Computed values

PBEsol+DMFT gives orthorhombic Sc6Ru4FeCo (No. 47) (periodic 1/1 multilayer) a largest persistent d-electron local moment in the paramagnet of 1.364 μ_B, a largest instantaneous d-electron local moment of 2.031 μ_B and a m*/m_band of 1.863.

LAK gives orthorhombic TaVNi6 (No. 25) (periodic 1/1 multilayer) a D(E) averaged from about 0.4 eV below to about 0.4 eV above EF of 0.719 states/eV per atom.

HSE06 predicts that tetragonal InGa3P2As2 (No. 115) has a computed energy gap of 1.52 eV.

rigid-ion Morse (force field) predicts that orthorhombic SrCaGe2O6 (No. 51) (periodic 2/2 multilayer) has a bulk elastic modulus of 207 GPa.

GGA-PBEsol gives orthorhombic Ti3Te (No. 63) a D(E) averaged from about 0.4 eV below to about 0.4 eV above EF of 1.004 states/eV per atom.

TM gives tetragonal AmOBr (No. 129) a net spin moment of 2.00 μ_B/atom.

HSE06 predicts that rhombohedral BaTiO3 has a computed energy gap of 4.04 eV. As measured, BaTiO3 (P4mm) has a band gap of 3.2 eV.

GGA-PBEsol predicts that monoclinic AgAlGaS3Br (No. 6) (periodic 2/2 multilayer) has a volume of 23.1 Å3/atom.

HSE06 gives delafossite CuAlO2 (No. 166) an energy at which optical absorption first reaches 10 per micrometre of 4.004 eV, a reflectance at 589 nm of 14.04 %, an index of refraction n for 589 nm light of 2.198, an imaginary part of the refractive index at 589 nm of 0.000, an index of refraction n for 193 nm light of 1.117 and an imaginary part of the refractive index at 193 nm of 0.644.

SCAN+rVV10 gives trigonal ZnCd5Se2Te4 (No. 156) (remark: doubtful: it includes the strain energy of another functional's geometry) a formation enthalpy of -0.50 eV/atom.

HSE06 gives tetragonal Pd2Pt2CoNi (No. 99) (periodic 1/1 multilayer) a D(E) averaged from about 0.4 eV below to about 0.4 eV above EF of 0.347 states/eV per atom, an electron spin polarization in an energy window around EF of -28.71 % and a maximum site-projected spin moment of 2.420 μ_B.

rev-vdW-DF2 gives orthorhombic SnPbO2 (No. 57) (periodic 2/2 multilayer) a volume of 19.0 Å3/atom.